Formula	Space group	System	Functional	Remark	Magnetic moment [μ_B/atom]	experimental value
Ti2TaCo3	P4/mmm	on the lattice of Ti2TaRu3	GGA-PBE	-	0.39	-
trigonal Ge2V2Te5	P-3m1, #164	-	DFT-LDA	-	0.45	-
VRuB	Pmma	-	GGA-PBE	-	0.00	-
PbO-type iron(II) telluride	-	-	r2SCAN+rVV10	-	1.22	-
L10 iron platinum	P4/mmm, #123	under an applied pressure of 5 GPa	WC	-	1.64	FePt (P4/mmm) at ambient pressure: net moment = 1.7 μB/atom
monoclinic Fe5Ni	C2/m, #12	-	GGA-PBEsol	-	2.18	-
VTiNbO6	Cm	+3% biaxial strain in the (001) plane, other dimensions held	r²SCAN	-	0.22	-
rhombohedral NiFe	R-3m, #166	-	DFT-LDA	-	1.33	NiFe (alloy, Fm-3m): saturation moment per atom = 1.64 μB (magnetic induction)
Nb4VN5	I4/mmm	-	r2SCAN+D3(BJ)-ATM	-	0.17	-
trigonal GdAlO3 (gadolinium aluminate)	P3m1, #156	in the GdScO3 lattice	DFT-LDA	-	1.40	-
tetragonal RbKCuBr4	I-4m2, #119	-	revPBE	doubtful: the run may have ended in a false, metastable or unconverged electronic or spin state	0.00	-
rhombohedral Fe2BiAsO6	R3, #146	(0001) plane strained biaxially by +2%	GGA-PBEsol	-	0.60	-
orthorhombic WCrO4	Cmmm, #65	uniaxially strained by +1.5% along [001]	RPBE	-	0.00	-
tetragonal SrMnSbF	P4/nmm, #129	(001) plane strained biaxially by -0.75%	r²SCAN	-	0.00	-
Pt2Co21B6	Fm-3m	-	rSCAN	-	1.11	-
zinc blende manganese selenide	F-43m, #216	-	AM05	not the ground state	2.46	-
orthorhombic GdNi2GaSi2	Cmcm, #63	-	PBE+U	-	1.20	-
tetragonal Fe2PdNi	P4/mmm, #123	-	GGA-PBEsol	-	1.62	-
TaVSe2S2	-	two-dimensional structure	GGA-PBEsol	-	0.17	-
K2NiF4-type potassium tetrafluorocobaltate(II)	I4/mmm, #139	-	GGA-PBEsol	-	0.43	-
ilmenite-type manganese metastannate	R-3, #148	(0001) plane strained biaxially by +1.5%	HSE	-	0.00	-
orthorhombic RuNbO4	Cmmm, #65	-	GGA-PBE	-	0.00	-
tetragonal MnFeAs	P4/nmm, #129	-	DFT-LDA	-	0.00	-
rhombohedral PtNiCu3	R3m, #160	(0001) plane strained biaxially by +2%	DFT-LDA	-	0.07	-